At the LDA level, CaO [F-43m] shows an atomic volume of 16.7 Å^3/atom. As measured, CaO (Fm-3m) has a volume of 13.91 Å³/atom (diffraction).
At the SCAN+rVV10 level, Fr₂KLaI₆ [Fm-3m] shows an atomic volume of 52.5 Å^3/atom.
According to PBEsol, Hf5TiS6 [P-62m] (+1% biaxial strain in the (0001) plane) has an atomic volume of 16.5 Å^3/atom.
According to revTPSS, AuIn2 [Fm-3m] has an atomic volume of 23.3 Å^3/atom. In the lab, it shows a volume of 22.91 Å³/atom (diffraction).